Calculations on orthorhombic Ba$_2$BiFeS$_5$ (space group Pnma) (at T = 600 K) with r2SCAN+rVV10 yield an a-axis lattice thermal conductivity of 0.77 W/m·K, a lattice thermal conductivity along the b axis of 0.92 W/m·K and a c-axis phonon thermal conductivity k$_{ph}$ of 0.67 W/m·K.

Calculations on hole-type charge carriers in rhombohedral Li$_3$VO$_4$·6H$_2$O (space group R3) with HSE06 + spin-orbit coupling (remark: The holes are so heavy that they may hop rather than move in bands, which the calculation assumes) yield a S (900 K, doping 1e+18 cm⁻³) of 879 uV/K, a S (900 K, doping 1e+19 cm⁻³) of 680 uV/K, a S (900 K, doping 1e+20 cm⁻³) of 482 uV/K and a S (900 K, doping 1e+21 cm⁻³) of 281 uV/K.

Calculations on monoclinic CuHgInTe$_3$ (space group Cm) with r2SCAN+rVV10 yield an average second-order on-site IFC of Cu atoms of 66 N/m, an average second-order on-site IFC of Hg atoms of 63 N/m, an average second-order on-site IFC of In atoms of 111 N/m and an average second-order on-site IFC of Te atoms of 113 N/m.

Calculations on hexagonal Cs$_5$CdNi$_4$F$_{15}$ (space group P6$_3$/mmc) with r2SCAN+U yield a root-mean-square displacement of Cs along one axis at 0 K of 0.045 angstrom, a root-mean-square displacement of Cd along one axis at 0 K of 0.037 angstrom, a root-mean-square displacement of Ni along one axis at 0 K of 0.042 angstrom and a root-mean-square displacement of F along one axis at 0 K of 0.066 angstrom.

Calculations on monoclinic Ag$_2$PO$_3$F (space group C2/c) with DFT (r2SCAN) yield an atomic volume of 13.4 Å³/atom. In experiments on Ag2PO3F (C2/c), the volume is 13.63 Å³/atom (293 K, diffraction).

With DFT (r2SCAN), we obtain for orthorhombic Ca$_2$GeO$_4$ (space group Fddd) a band center of the strongest IR absorption of 374 cm⁻¹, an integrated molar absorption coefficient of the strongest IR band of 791 km/mol, an IR intensity summed over all modes of 3939 km/mol and a frequency of the highest polar LO mode of 794 cm⁻¹.

Calculations on TmNi4P2 (space group P42/mnm) with DFT (r2SCAN) yield a bulk resistivity at room temperature of 47.0 μΩ-cm.

With r2SCAN+rVV10 and r2SCAN, we obtain for BiO(NO3) (space group Aem2) a most intense Raman peak of 84 cm⁻¹, a percent area of the most intense Raman band of 26, a Raman scattering efficiency S of the strongest mode of 420 ×10⁻⁹ per cm per sr, a Raman scattering efficiency integrated over the whole spectrum of 1600 ×10⁻⁹ per cm per sr and a directionally averaged high-frequency permittivity of 4.05.

With DFT (r2SCAN), we obtain for rhombohedral Sr$_3$Rh$_2$O$_6$ (space group R$\bar{3}$c) (at T = 300 K) a lattice thermal conductivity of 4.9 W/m·K, an isotopically pure lattice thermal conductivity of 4.9 W/m·K, a κ$_{lat}$ (grain size 100 nm) of 3.7 W/m·K, a lattice component of thermal diffusivity of 1.9 mm²/s, a volumetric heat capacity at constant volume of 2.55 MJ/(m³ K) and a C$_v$-weighted anharmonic phonon linewidth as % of frequency of 2.5.

Calculations on n-type carriers in rhombohedral Ag$_3$SF (space group R3) with r2SCAN + spin-orbit coupling (remark: The undoped crystal's own electrons and holes change the coefficient by 10 μV/K or more up to 10¹⁹ per cm³ at 900 K, and the second set's often at heavier doping and lower temperature too. Those values hang on the gap, and on giving electrons and holes the same relaxation time. r2SCAN usually makes a gap too narrow. HSE06 gives these bands a gap of 1.43 eV) yield a S (300 K, doping 1e+18 cm⁻³) of -342 uV/K, a S (300 K, doping 1e+19 cm⁻³) of -159 uV/K and a S (300 K, doping 1e+20 cm⁻³) of -47 uV/K.

With DFT (r2SCAN), we obtain for beta-Sr$_2$SiO$_4$ (at T = 300 K) an a-axis lattice thermal conductivity of 1.6 W/m·K, a lattice thermal conductivity along the b axis of 2.3 W/m·K and a c-axis phonon thermal conductivity k$_{ph}$ of 1.6 W/m·K.

Calculations on Tm2SiO5 (space group P21/c) (at 300 K) with DFT (r2SCAN) yield an upper cut-off frequency enclosing 50% of the integrated spectral thermal conductivity κ(ω) of 51 cm⁻¹ and an upper cut-off frequency enclosing 90% of the integrated spectral thermal conductivity κ(ω) of 152 cm⁻¹.